CoSeO4F [C2/c] | PBE+U | lattice constant a 7.550 Å | lattice constant b 7.519 Å | lattice constant c 7.419 Å | β of the conventional cell 119.4 °
chalcopyrite zinc silicon arsenide, under biaxial strain of -3% in the (001) plane | DFT-PBEsol | lattice constant a 5.426 Å | lattice constant c 11.25 Å | density 4.880 g/cm³ | mean distance to the nearest neighbour 2.366 Å | shortest distance from Zn to its first shell of neighbours 2.405 Å | longest distance from Zn to its first shell of neighbours 2.405 Å [experiment: unstrained ZnSiAs2 (I-42d): a = 5.606, c = 10.886 Å (experimental value quoted from earlier work); unstrained ZnSiAs2 (chalcopyrite, I-42d): density 4.7 g/cm³]